Q: What does PET-OMAD-S (machine-learned potential) give for Sc6CdB2Sb (P4/mmm) (+1.2% uniaxial strain along [001])?
A: The volume is 19.7 Å³/atom.

Task: estimate the LDA result for ZrTiSi$_4$ (F222, #22) (+1.6% biaxial strain in the (001) plane).
Answer: volume 15.2 Å³/atom

Task: estimate the r2SCAN result for VCuI$_2$F (C2/m, #12) (at 6 GPa).
Answer: net magnetic moment 0.00 μB/atom

Q: What does revPBE give for Ba$_2$LaRu$_3$O$_9$ (P$\bar{3}$m1, #164) (remark: doubtful: it includes the strain energy of another functional's geometry)?
A: The formation energy is -1.75 eV/atom.

Task: estimate the rev-vdW-DF2 result for NbMoS$_4$ (P$\bar{6}$m2, #187) (at 0.5 GPa).
Answer: volume 18.4 Å³/atom

Q: What does PBE give for FePd (R$\bar{3}$m, #166)?
A: The volume is 14.0 Å³/atom.

Task: estimate the LDA result for wurtzite BN (-1.5% uniaxial strain along [0001]).
Answer: volume 5.7 Å³/atom
Measurements on unstrained BN (F-43m) find a volume of 5.91 Å³/atom (diffraction).

Task: estimate the PBEsol result for PbCdSSe (Pmm2, #25).
Answer: density of states within about 0.2 eV of the Fermi level 0.054 states/eV per atom

Q: What does HSE06@PBE give for SnZn$_3$Hf$_4$O$_{12}$ (Im$\bar{3}$, #204)?
A: The theoretical band gap is 4.82 eV.

Q: What does rigid-ion Morse (force field) give for B1 ZnO (remark: without LO-TO splitting)?
A: The highest zone-center phonon frequency is 332 cm-1.
Measurements on ZnO (P63mc) find a highest zone-centre phonon of 552 cm⁻¹ (the silent B1 mode, at 10 K, by inelastic neutron scattering, on a single crystal).

Q: What does rVV10 give for GeS (F$\bar{4}$3m, #216)?
A: The volume is 28.5 Å³/atom.
Measurements on GeS (Pnma) find a volume of 20.54 Å³/atom (diffraction).

Task: estimate the PBE+U result for MgNi$_3$Si$_2$O$_8$ (P$\bar{3}$m1, #164).
Answer: volume 10.6 Å³/atom

Task: estimate the PET-OMAD-S (machine-learned potential) result for Ge$_5$STe$_4$ (Cm, #8).
Answer: volume 24.9 Å³/atom

Task: estimate the PBE0 result for Bi$_3$InS$_3$Se$_3$ (R3m, #160) (+2% biaxial strain in the (001) plane) (remark: doubtful: the step to a band edge, which was taken from another method's bands, may not hold here).
Answer: theoretical band gap 1.42 eV

Task: estimate the revPBE result for Mo$_4$FeNiB$_4$ (C2/m, #12).
Answer: volume 10.5 Å³/atom

Task: estimate the PET-OMat-S (machine-learned potential) result for GaTaC$_2$ (P6$_3$mc, #186).
Answer: bulk modulus 152 GPa

Q: What does PBEsol give for Co$_2$Pd$_2$Fe (R3m, #160)?
A: The net magnetic moment is 1.34 μB/atom.

Q: What does PET-OMat-S (machine-learned potential) give for Mg$_3$Cd$_3$Sb$_4$ (P$\bar{4}$2m, #111)?
A: The formation energy is -0.05 eV/atom.

Task: estimate the PBE result for Na$_4$CaCS (P$\bar{6}$m2, #187) (+4.5% shear strain between [11-20] and [0001]) (remark: doubtful).
Answer: density of states within about 0.2 eV of the Fermi level 0.122 states/eV per atom

Q: What does r2SCAN give for In$_2$Ga$_2$AlSb$_5$ (C2, #5)?
A: The lattice constant a is 6.310 Å, the lattice constant b is 31.59 Å, the lattice constant c is 4.460 Å, the density is 5.305 g/cm³ and the mean distance to the nearest neighbour is 2.708 Å.

Q: What does PBEsol give for a nanosheet of TaMoS$_4$ (+0.5% uniaxial strain in its plane, at right angles to a shortest lattice vector)?
A: The lattice constant a is 3.228 Å, the lattice constant b is 5.635 Å, the mean distance to the nearest neighbour is 2.415 Å, the height between the outermost atoms is 3.110 Å, the shortest distance from S to its first shell of neighbours is 2.409 Å and the longest distance from S to its first shell of neighbours is 2.454 Å.

Q: What does PBEsol give for Cu4O2SeS (P2)?
A: The density of states within about 0.2 eV of the Fermi level is 0.431 states/eV per atom.

Q: What does r2SCAN+rVV10 give for beta-Ti?
A: The density of states within about 0.2 eV of the Fermi level is 2.193 states/eV per atom and the mean Fermi velocity is 3.056 10⁵ m/s.

Task: estimate the PET-OMat-S (machine-learned potential) result for Ti$_3$CuAl$_2$ (P2/m, #10) (remark: without LO-TO splitting).
Answer: highest zone-center phonon frequency 342 cm-1